{"compound": "Ba2Se5Zn3", "space_group": "Cm", "method": "the learned potential PET-MAD, at its own relaxed structure and not DFT's", "equilibrium volume predicted by a machine-learned interatomic potential [A^3/atom]": 27.06, "E_f (MLIP energies, MLIP-relaxed geometries) [eV atom⁻¹]": -1.398, "energy relative to competing phases from a machine-learning potential at its own optimized geometries [meV atom⁻¹]": 99}
{"compound": "Fe3Rh4In", "space_group": "Im-3m", "method": "r²SCAN", "cell volume per atom [A^3/atom]": 14.2}
{"compound": "FeIn2MnO6", "space_group": "Ibca", "method": "r2SCAN+U", "heat of formation [eV atom⁻¹]": -1.85}
{"compound": "AsFeGe2Ni2", "space_group": "Pnma", "method": "r²SCAN", "energy relative to the most stable decomposition products [meV atom⁻¹]": 46, "DOS at the Fermi level [per eV per atom]": 0.38}
{"compound": "AlAu6Si", "space_group": "P2/c", "method": "r²SCAN", "net spin moment [Bohr magnetons per atom]": 0.00}
{"compound": "PdOsS3", "space_group": "P63/mmc", "method": "r2SCAN+rVV10", "cell volume per atom [A^3/atom]": 17.8}
{"compound": "Ga4As3P", "space_group": "I-42m", "experiment": "Ga4As3P (alloy, F-43m): band gap = 1.72 eV (film, photoluminescence)", "method": "r²SCAN", "calculated lowest direct bandgap [eV]": 1.30}
{"compound": "Ga7Ge2", "space_group": "Fmm2", "method": "r²SCAN", "theoretical density [g/cm³]": 5.75, "energy relative to the most stable decomposition products [meV atom⁻¹]": 41, "cohesive energy [eV atom⁻¹]": 3.03, "DOS at the Fermi level [per eV per atom]": 0.16}
{"compound": "Be2O5Zn3", "space_group": "Pna2_1", "method": "r2SCAN+rVV10", "net spin moment [Bohr magnetons per atom]": 0.00}
{"compound": "Co6Mo8Si7V6", "space_group": "P-1", "method": "the learned potential PET-OMATPES, at its own relaxed structure and not DFT's", "equilibrium volume predicted by a machine-learned interatomic potential [A^3/atom]": 12.59, "E_f (MLIP energies, MLIP-relaxed geometries) [eV atom⁻¹]": -0.389, "energy relative to competing phases from a machine-learning potential at its own optimized geometries [meV atom⁻¹]": 67}
{"compound": "Li5NbP3", "space_group": "Imm2", "system": "double counting: fixed, bands: r2scan, kelvin: 600", "method": "r2SCAN+DMFT at 600 K with a fixed double counting, paramagnetic", "band gap of the paramagnetic state from DMFT [eV]": 0.0, "DMFT mass renormalization": 1.40, "Sommerfeld constant per formula unit calculated within DMFT [mJ/(mol K²)]": 13.3, "largest dynamically screened local magnetic moment along a single axis in the paramagnetic phase (DMFT) [μB]": 0.44, "highest DMFT-calculated instantaneous local moment along the quantization axis [μB]": 1.74}
{"compound": "HfNbMn4", "space_group": "P63mc", "system": "(10-11) surface", "method": "r²SCAN", "γ_surf [J m⁻²]": 2.31}
{"compound": "BiMoSbSe5", "space_group": "P1", "method": "r2SCAN+rVV10", "heat of formation [eV atom⁻¹]": -0.45}
{"compound": "AsTeF", "space_group": "Cmc21", "method": "r2SCAN+rVV10", "net spin moment [Bohr magnetons per atom]": 0.00}
{"compound": "Fe2GeS8Zn3", "space_group": "Aem2", "method": "r²SCAN", "K0 [GPa]": 44}
{"compound": "AlGaS3", "space_group": "Cc", "method": "r²SCAN", "K0 [GPa]": 37}
{"compound": "Sb4Sn3", "space_group": "P-43m", "method": "r2SCAN+rVV10", "theoretical density [g/cm³]": 5.84, "energy relative to the most stable decomposition products [meV atom⁻¹]": 49, "cohesive energy [eV atom⁻¹]": 3.05}
{"compound": "Ni2FeSbO6", "space_group": "Pna21", "system": "(010) surface", "method": "r2SCAN+U", "γ_surf [J m⁻²]": 1.35}
{"compound": "Au3Pd2", "space_group": "P-3m1", "method": "r²SCAN", "cell volume per atom [A^3/atom]": 16.5}
{"compound": "CoGdGe", "space_group": "P4/nmm", "method": "r²SCAN", "K0 [GPa]": 82}
{"compound": "BiGaMn2", "space_group": "P4/nmm", "method": "r²SCAN", "theoretical density [g/cm³]": 7.92, "energy relative to the most stable decomposition products [meV atom⁻¹]": 152, "cohesive energy [eV atom⁻¹]": 2.89, "DOS at the Fermi level [per eV per atom]": 0.70}
{"compound": "Se7WZr2", "space_group": "P2_1/m", "method": "r2SCAN+rVV10", "calculated energy band gap [eV]": 0.46}
{"compound": "Al2BeN4Si", "space_group": "Pmn2_1", "method": "r²SCAN", "calculated energy band gap [eV]": 5.71}
{"compound": "Bi2LaO6Sc", "space_group": "Pc", "method": "r2SCAN+rVV10", "net spin moment [Bohr magnetons per atom]": 0.00}
{"compound": "Cu3KPd2", "space_group": "P6/mmm", "method": "r²SCAN", "cell volume per atom [A^3/atom]": 16.7}
{"compound": "HfTi2Cr3Ge3", "space_group": "Amm2", "system": "double counting: fixed, bands: pbesol, kelvin: 600", "method": "PBEsol+DMFT at 600 K with a fixed double counting, paramagnetic", "band gap of the paramagnetic state from DMFT [eV]": 0.0, "DMFT mass renormalization": 2.15, "Sommerfeld constant per formula unit calculated within DMFT [mJ/(mol K²)]": 91.3, "largest dynamically screened local magnetic moment along a single axis in the paramagnetic phase (DMFT) [μB]": 1.30, "highest DMFT-calculated instantaneous local moment along the quantization axis [μB]": 2.36}
{"compound": "Cu2Ni3O5", "space_group": "C2/m", "method": "r2SCAN+U", "calculated energy band gap [eV]": 1.59}
{"compound": "H2Mn8Ti7Zn", "space_group": "Cmmm", "system": "double counting: fixed, bands: r2scan, kelvin: 600", "method": "r2SCAN+DMFT at 600 K with a fixed double counting, paramagnetic", "band gap of the paramagnetic state from DMFT [eV]": 0.0, "largest dynamically screened local magnetic moment along a single axis in the paramagnetic phase (DMFT) [μB]": 0.87, "highest DMFT-calculated instantaneous local moment along the quantization axis [μB]": 2.14}
{"compound": "N3PaV", "space_group": "Pnma", "method": "r²SCAN", "K0 [GPa]": 244}
{"compound": "B2 rubidium bromide", "method": "r2SCAN+rVV10", "net spin moment [Bohr magnetons per atom]": 0.00}
{"compound": "NiO5Sr3", "space_group": "C2/c", "method": "r2SCAN+U", "heat of formation [eV atom⁻¹]": -2.38}
{"compound": "CrF8Ru", "space_group": "P-1", "method": "r2SCAN+U+rVV10", "theoretical density [g/cm³]": 4.22, "energy relative to the most stable decomposition products [meV atom⁻¹]": 107, "DOS at the Fermi level [per eV per atom]": 0.45}